DFT results

ordered Hf0.5Ti0.5S2 (C2/m) | r²SCAN+D3(BJ) | volume per atom: 20.7 Å³ per atom
CuAgO2 (I4122) | r²SCAN | volume per atom: 12.6 Å³ per atom; vs experiment: CuAgO2 (R-3m): volume 12.39 Å³/atom (diffraction)
WMo2Cr (P4/mmm) | GGA-PBEsol | volume per atom: 14.5 Å³ per atom
GdCd3 (P63/mmc) | PET-OMat-S (machine-learned potential) | volume per atom: 24.6 Å³ per atom
Au2Cu8Si (C2/m) | r²SCAN | volume per atom: 12.7 Å³ per atom
RbAuS2 (P4/mbm) | PET-OMat-S (machine-learned potential) | volume per atom: 28.0 Å³ per atom
Nb3V2Tl (Cmmm) | GGA-PBEsol | volume per atom: 16.8 Å³ per atom
InAu2Bi (Pmma) | BEEF-vdW | volume per atom: 26.3 Å³ per atom
MoIr (P4/mmm) | r²SCAN+D3(BJ)-ATM | volume per atom: 14.7 Å³ per atom; vs experiment: MoIr (Pmma): volume 14.64 Å³/atom (diffraction)
Sc2MoSi2 (P4/mbm) | r²SCAN | volume per atom: 17.2 Å³ per atom
ordered In0.25Ga0.75SbSeTe2 (Pm) | rev-vdW-DF2 | volume per atom: 28.8 Å³ per atom
La6SbTe3S2 (C2/m) | r²SCAN | volume per atom: 31.4 Å³ per atom
ordered Mg0.5Cd0.25Zn0.25S0.75Te0.25 (Pm) | GGA-PBEsol | volume per atom: 24.4 Å³ per atom
Lu2AuCu (Pmc21) | GGA-PBEsol | volume per atom: 20.7 Å³ per atom
K2SrPbGe2O7 (P3) | HSE | volume per atom: 18.4 Å³ per atom
Hf2PtNiSi2 (R3m) | r²SCAN+rVV10 | volume per atom: 17.2 Å³ per atom
Ti3TaSn2 (P-3m1) | r²SCAN | volume per atom: 18.1 Å³ per atom
ordered GaGeTe0.25S0.75 (Pm) | PET-OMat-S+D3(BJ) (machine-learned potential) | volume per atom: 23.8 Å³ per atom
Zr5Te4 (I4/m) | SevenNet-l3i5 (machine-learned potential) | volume per atom: 25.6 Å³ per atom; vs experiment: volume 24.74 Å³/atom (293 K, diffraction)
InGa4N2As3 (R3m) | SevenNet-0 (machine-learned potential) | volume per atom: 19.9 Å³ per atom
ZrGeO4 (P4/nbm) | HSE | volume per atom: 10.2 Å³ per atom; vs experiment: ZrGeO4 (I41/a): volume 10.41 Å³/atom (diffraction)
Mg2Hf2Zn3Cd (Fmmm) | PET-OMat-S (machine-learned potential) | volume per atom: 18.8 Å³ per atom
ZrAg2Si2 (Fmmm) | PET-OMAD-S (machine-learned potential) | volume per atom: 16.6 Å³ per atom
hexagonal diamond Si (P63/mmc) | PET-OMat-S (machine-learned potential) | volume per atom: 20.4 Å³ per atom; vs experiment: Si (Fd-3m): volume 20.02 Å³/atom (300 K, diffraction)